TiSnS2Se2 (space group Imm2), (1 1 0) face, 15.3 Å thick
functional: HSE06 hybrid DFT
remark: doubtful: this k-mesh is coarse for a metal
electron affinity (EA): 5.46 eV

ordered Ta0.125Nb0.875 (space group I4/mmm)
functional: HSE06 hybrid DFT
remark: doubtful: it includes the strain energy of another functional's geometry
E_form: 0.00 eV atom⁻¹

Pt2AgSe4 (space group P2/m), Cl substituting for Se (next to 1 Ag and 3 Pt), 1 in 16
functional: mBEEF
remark: doubtful: it includes the strain energy of another functional's geometry
substitutional energy: 0.76 eV

MnPd14Ag (space group P4/mmm), neutral O interstitial defect, periodic cell with 32 atoms
functional: r2SCAN meta-GGA
density of states N(E) averaged over approximately E_F ± 0.4 eV: 1.068 states/eV per atom
spin polarization near the Fermi level: -9.44 %
net magnetic moment of the simulation cell (spin only): 13.4 Bohr magnetons
largest on-site spin moment: 4.239 Bohr magnetons

hafnium(IV) selenide (HfSe2) (space group R-3m)
functional: HSE06+D3
calculated energy gap: 1.06 eV
lab value: HfSe2 (P-3m1): band gap = 1.1 eV

BeLa3CrS7 (space group P63)
functional: AM05+U
remark: not the ground state
largest on-site spin moment: 3.181 Bohr magnetons

K2UO4 (space group I4/mmm), (001) surface, 19.8 Å film
functional: HSE06 hybrid DFT
mean nearest-neighbour distance: 2.224 Å
separation of the film's two opposite outermost atomic planes: 17.03 Å
minimum interatomic distance: 1.883 Å

PtNi3Al4 (space group I4/mmm), (1 0 0) face, 4.1 Å thick
functional: r2SCAN meta-GGA
surface energy σ: 1.68 J m⁻²

Hf2Zr7 (space group P-62m), (10-10) face, 14.9 Å thick
functional: HSE12s
remark: doubtful: it includes the strain energy of another functional's geometry
surface energy σ: 1.89 J m⁻²

BaIn4Sb2 (space group C2/m), (0 1 0) face, 5.1 Å thick
functional: HSE06 hybrid DFT
remark: doubtful
work function Φ: 3.82 eV

GdAuCu4 (space group F-43m), neutral C interstitial, 24-atom cell
functional: HSE06 hybrid DFT
density of states N(E) averaged over approximately E_F ± 0.4 eV: 0.306 states/eV per atom
spin polarization near the Fermi level: -8.52 %
net magnetic moment of the simulation cell (spin only): 28.99 Bohr magnetons
largest on-site spin moment: 7.095 Bohr magnetons

Fe2Pd5Au (space group Pbam), neutral vacancy on the Pd sublattice (site 1 of 3), periodic cell with 32 atoms
functional: r2SCAN meta-GGA
density of states N(E) averaged over approximately E_F ± 0.4 eV: 0.691 states/eV per atom
spin polarization near the Fermi level: -55.62 %
net magnetic moment of the simulation cell (spin only): 33.84 Bohr magnetons
largest on-site spin moment: 3.593 Bohr magnetons

CaIr2Sn2 (space group P4/nmm), (110) surface, 6.5 Å film
functional: r2SCAN+rVV10
work function Φ: 3.92 eV

CaNb6Sn6 (space group P6/mmm), substitutional In impurity at the Sn site (site 1 of 3), site fraction 1/12
functional: rVV10
remark: doubtful: it includes the strain energy of another functional's geometry
substitutional energy: 0.58 eV

RhPdGa (space group I4mm)
functional: HSE06 hybrid DFT
remark: doubtful: it includes the strain energy of another functional's geometry
E_form: -0.64 eV atom⁻¹

omega-phase titanium, W on a lattice site (11-fold site), site fraction 1/48
functional: r2SCAN meta-GGA
density of states N(E) averaged over approximately E_F ± 0.4 eV: 1.071 states/eV per atom

double perovskite dicesium sodium yttrium hexachloride, neutral vacancy on the Cs sublattice, periodic cell with 30 atoms
functional: r2SCAN meta-GGA
remark: doubtful: the moment doesn't fit the electron count, so bands are partly filled on this k-mesh
net magnetic moment of the simulation cell (spin only): 0.836 Bohr magnetons
largest on-site spin moment: 0.070 Bohr magnetons

NiCo2Ge2 (space group P-6m2), (11-20) face, 5.8 Å thick
functional: r2SCAN meta-GGA
remark: not the ground state
calculated energy gap: 0.00 eV

hexagonal InGaO3 (space group P63/mmc), Hg substituting for In, 1 in 8
functional: DFT-LDA
net magnetic moment of the simulation cell (spin only): 1.001 Bohr magnetons
largest on-site spin moment: 0.191 Bohr magnetons

K4Cu2SbBi (space group Amm2), Hg substituting for Cu, 1 in 8
functional: HSE06 hybrid DFT
remark: doubtful: it includes the strain energy of another functional's geometry
substitutional energy: 0.38 eV

Cu2B2S3Se (space group C2), substitutional Pd impurity at the Cu site, site fraction 1/8
functional: DFT-LDA
remark: doubtful: it includes the strain energy of another functional's geometry
substitutional energy: 0.97 eV

RuGeSi (space group P4/nmm), (001) surface, 5.4 Å film
functional: vdW-DF2
remark: doubtful: it includes the strain energy of another functional's geometry
surface energy σ: 0.52 J m⁻²

PtPdNi2Si2 (space group P4mm), neutral Si-on-Pt antisite, 24-atom cell, from the pure elements
functional: r2SCAN meta-GGA
E_f: 2.80 eV

MoCoNi2Si5 (space group I-4m2), (1 0 0) face, 7.5 Å thick
functional: r2SCAN meta-GGA
density of states N(E) averaged over approximately E_F ± 0.2 eV: 0.472 states/eV per atom